{"compound": "ZrMnIrGe", "space_group": "F-43m", "method": "HSE06", "Hill-averaged Poisson ratio": 0.288, "v_L (polycrystal) [km/s]": 5.547, "polycrystalline shear wave velocity [km/s]": 3.029, "Debye temperature from elastic constants [K]": 409.6}
{"compound": "cubic BaTiO3", "space_group": "Pm-3m", "method": "PBEsol", "Hill-averaged Poisson ratio": 0.234, "v_L (polycrystal) [km/s]": 7.367, "polycrystalline shear wave velocity [km/s]": 4.342, "Debye temperature from elastic constants [K]": 617.0, "measured": "BaTiO3 (P4mm): Poisson's ratio = 0.3 (ceramic, approximate value), longitudinal speed of sound = 5.5 km/s (sample density 5.6 g/cm3), transverse speed of sound = 2.9 km/s"}
{"compound": "Li2Ti3VO8", "space_group": "P4_332", "method": "r2SCAN", "remark": "not the ground state", "Hill-averaged Poisson ratio": 0.267, "v_L (polycrystal) [km/s]": 7.743, "polycrystalline shear wave velocity [km/s]": 4.368, "Debye temperature from elastic constants [K]": 662.2}
{"compound": "CTe2", "space_group": "Cmce", "system": "pressure: 4 GPa", "method": "HSE06+D3(BJ)", "remark": "doubtful", "Hill-averaged Poisson ratio": 0.154}
{"compound": "Zr3NbN", "space_group": "Pm-3m", "method": "PBEsol", "Hill-averaged Poisson ratio": 0.280, "v_L (polycrystal) [km/s]": 6.190, "polycrystalline shear wave velocity [km/s]": 3.421, "Debye temperature from elastic constants [K]": 435.7}
{"compound": "VFeCoPt", "space_group": "Pmmm", "method": "r2SCAN", "remark": "doubtful", "Hill-averaged Poisson ratio": 0.237, "v_L (polycrystal) [km/s]": 5.411, "polycrystalline shear wave velocity [km/s]": 3.179, "Debye temperature from elastic constants [K]": 448.1}
{"compound": "NaH", "space_group": "Fm-3m", "method": "PBEsol", "Hill-averaged Poisson ratio": 0.170, "v_L (polycrystal) [km/s]": 5.955, "polycrystalline shear wave velocity [km/s]": 3.756, "Debye temperature from elastic constants [K]": 513.6}
{"compound": "Ga2CS", "space_group": "I-42d", "method": "r2SCAN", "remark": "doubtful", "Hill-averaged Poisson ratio": 0.244, "v_L (polycrystal) [km/s]": 6.587}
{"compound": "Zn4N", "space_group": "Pm-3m", "method": "vdW-DF-cx", "Hill-averaged Poisson ratio": 0.356, "v_L (polycrystal) [km/s]": 4.802, "polycrystalline shear wave velocity [km/s]": 2.269, "Debye temperature from elastic constants [K]": 316.2}
{"compound": "WTiCrC3", "space_group": "P-6m2", "system": "P-6m2 site ordering, fraction of unlike pairs = 14%", "method": "PBEsol", "Hill-averaged Poisson ratio": 0.273, "v_L (polycrystal) [km/s]": 7.721, "polycrystalline shear wave velocity [km/s]": 4.315, "Debye temperature from elastic constants [K]": 672.6}
{"compound": "ZnMg3S4", "space_group": "P-43m", "method": "r2SCAN", "Hill-averaged Poisson ratio": 0.262, "v_L (polycrystal) [km/s]": 4.809, "polycrystalline shear wave velocity [km/s]": 2.731, "Debye temperature from elastic constants [K]": 308.9}
{"compound": "Lu3PbC", "space_group": "Pm-3m", "system": "at the lattice parameters of Lu3SnC", "method": "PBEsol", "Hill-averaged Poisson ratio": 0.203, "v_L (polycrystal) [km/s]": 4.055, "polycrystalline shear wave velocity [km/s]": 2.476, "Debye temperature from elastic constants [K]": 296.8}
{"compound": "α-Sn", "method": "PBEsol", "Hill-averaged Poisson ratio": 0.275, "estimated Vickers hardness (empirical correlation) [GPa]": 3.346, "v_L (polycrystal) [km/s]": 3.558, "polycrystalline shear wave velocity [km/s]": 1.981, "Debye temperature from elastic constants [K]": 201.0, "measured": "Debye temperature = 210 K (gray, calorimetric, low-temperature limit); Sn (I41/amd): Poisson's ratio = 0.36, longitudinal speed of sound = 3.3 km/s (293 K), transverse speed of sound = 1.67 km/s (293 K, isotropic solid); Sn (phase not stated): microindentation hardness = 7.1 kgf/mm² (projected-area hardness from both Knoop diagonals, 0.98 N load, high-purity metal, Knoop indenter)"}
{"compound": "LuAu2Sn", "space_group": "Fm-3m", "method": "MACE-MPA-0 (machine-learned potential)", "Hill-averaged Poisson ratio": 0.424}
{"compound": "KBaSb", "space_group": "F-43m", "method": "r2SCAN", "Hill-averaged Poisson ratio": 0.289, "v_L (polycrystal) [km/s]": 3.102, "polycrystalline shear wave velocity [km/s]": 1.690, "Debye temperature from elastic constants [K]": 155.8}
{"compound": "Cs2NaFeF6", "space_group": "Fm-3m", "method": "r2SCAN", "Hill-averaged Poisson ratio": 0.284, "v_L (polycrystal) [km/s]": 3.934, "polycrystalline shear wave velocity [km/s]": 2.160, "Debye temperature from elastic constants [K]": 281.3}
{"compound": "LiNbRuSi", "space_group": "F-43m", "method": "PBEsol", "Hill-averaged Poisson ratio": 0.288, "v_L (polycrystal) [km/s]": 6.727, "polycrystalline shear wave velocity [km/s]": 3.671, "Debye temperature from elastic constants [K]": 513.3}
{"compound": "CO2 phase I", "method": "vdW-DF-cx", "Hill-averaged Poisson ratio": 0.310, "measured": "Poisson's ratio = 0.26 (80 K)"}
{"compound": "Li3TaO4", "space_group": "I-43m", "method": "HSE06", "Hill-averaged Poisson ratio": 0.239, "v_L (polycrystal) [km/s]": 5.729, "polycrystalline shear wave velocity [km/s]": 3.356, "Debye temperature from elastic constants [K]": 526.9}
{"compound": "MgZrIrAl", "space_group": "F-43m", "method": "WC", "Hill-averaged Poisson ratio": 0.314, "v_L (polycrystal) [km/s]": 5.242, "polycrystalline shear wave velocity [km/s]": 2.730, "Debye temperature from elastic constants [K]": 357.9}
{"compound": "TiBi", "space_group": "P2_13", "system": "at the lattice parameters of ZrBi", "method": "HSE06", "Hill-averaged Poisson ratio": 0.375, "v_L (polycrystal) [km/s]": 2.779, "polycrystalline shear wave velocity [km/s]": 1.243, "Debye temperature from elastic constants [K]": 144.5}
{"compound": "Y4Ir7Si6", "space_group": "Im-3m", "method": "r2SCAN", "Hill-averaged Poisson ratio": 0.243, "v_L (polycrystal) [km/s]": 5.382, "polycrystalline shear wave velocity [km/s]": 3.134, "Debye temperature from elastic constants [K]": 406.1}
{"compound": "A15 V3Pd", "method": "PBEsol", "Hill-averaged Poisson ratio": 0.327, "v_L (polycrystal) [km/s]": 6.398, "polycrystalline shear wave velocity [km/s]": 3.246, "Debye temperature from elastic constants [K]": 456.0}
{"compound": "Ta6WSi", "space_group": "Pm-3", "method": "r2SCAN", "Hill-averaged Poisson ratio": 0.312, "v_L (polycrystal) [km/s]": 4.627, "polycrystalline shear wave velocity [km/s]": 2.419, "Debye temperature from elastic constants [K]": 312.2}